How well do first-principles methods describe MgPt (P213)?

Formation energy
- calculated, PET-OMat-S (machine-learned potential): -0.712 eV/atom
- calculated, r²SCAN: -0.75 eV/atom
- calculated, PET-OMAD-S (machine-learned potential): -0.654 eV/atom
- calculated, PBE: -0.705 eV/atom
- calculated, PBEsol: -0.665 eV/atom
- calculated, PET-MAD-S 1.6 (machine-learned potential): -0.755 eV/atom
- calculated, LDA: -0.698 eV/atom
- expt.: -157 kJ/mol, or -0.816 eV per atom (formation enthalpy, give or take 0.022, at 298 K, by solution calorimetry)

Lattice constant a
- calculated, PBEsol: 5.028 Å
- calculated, PBE: 5.089 Å
- calculated, r²SCAN: 5.039 Å
- expt.: 4.863 Å (FeSi type (B20))
- expt.: 4.86 Å (B20)